First-principles data

Q: What does HSE06 give for cubic LaAlO3 in #221 (ε_biax = +4.5% in the (111) plane, all other strains zero)?
A: The calculated smallest direct gap is 4.680 eV.
In experiments on unstrained LaAlO3 (perovskite, R-3c), the band gap is 5.6 eV.

Q: What does PBE give for Sn3SiC4 in #215 (ε_biax = +2.4% in the (001) plane, all other strains zero)?
A: The mean distance to the nearest neighbour is 2.067 Å, the shortest distance from Si to its first shell of neighbours is 1.973 Å and the longest distance from Si to its first shell of neighbours is 1.973 Å.

Task: estimate the WC result for TiHfCN in #123.
Answer: density of states within about 0.2 eV of the Fermi level 0.311 states/eV per atom and mean Fermi velocity 6.437 10⁵ m/s

Task: estimate the PET-OMat-S+D3(BJ) (machine-learned potential) result for CsK2ScV2O8 in #164 (uniaxial [11-20] strain of -1%).
Answer: energy relative to the unstrained cell 0.534 meV/atom and uniaxial stress, positive in tension -1.081 GPa

Q: What does PET-OMAD-S (machine-learned potential) give for a sheet of GaS?
A: The mean in-plane Young's modulus of the sheet is 78.78 N/m.

Q: What does HSE03 give for a two-dimensional (2D) nanosheet of BiPSeTe2 (remark: doubtful)?
A: The electron affinity is 4.4 eV.

Q: What does LDA give for PbGeO2 in #8 (0.5 GPa) (remark: doubtful)?
A: The hole mass (harmonic mean over directions) is 2.659 m_e.

Task: estimate the PBEsol result for In2BP2As in #156.
Answer: formation energy 0.2 eV/atom

Task: estimate the AM05 result for WNb5 in #10.
Answer: density of states within about 0.2 eV of the Fermi level 1.203 states/eV per atom

Task: estimate the PBE result for SmV2Ga2Al8 in #63.
Answer: formation energy -0.2 eV/atom

Q: What does optB88-vdW give for W3MoS2Se6 in Pm (+4.5% uniaxial strain along [010])?
A: The electron effective mass is 0.61 m_e.

Q: What does WC give for MgPt in #221 (remark: doubtful: it includes the strain energy of another functional's geometry)?
A: The energy relative to the P213 structure is -126.0 meV/atom.

Q: What does r2SCAN give for GaB4N5 in #160?
A: The hole mass (harmonic mean over directions) is 0.883 m_e.

Q: What does MACE-MPA-0+D3(BJ) (machine-learned potential) give for Bi2S3 in #166?
A: The shear modulus (Hill average) is 17.34 GPa, the Young's modulus (Hill average) is 43.55 GPa, the elastic constant C11 is 77.08 GPa, the elastic constant C12 is 26.63 GPa, the elastic constant C13 is 18.02 GPa and the elastic constant C33 is 27.32 GPa.
In the lab, Bi2S3 (Pnma) shows a Young's modulus of 41.5 GPa.

Task: estimate the GW (G0W0@PBEsol) result for WMoSeTe3 in #156 (ε_biax = +1% in the (0001) plane, all other strains zero).
Answer: calculated band gap 0.9 eV

Q: What does PBE give for TmNiP in P63/mmc?
A: The volume is 16 Å³/atom.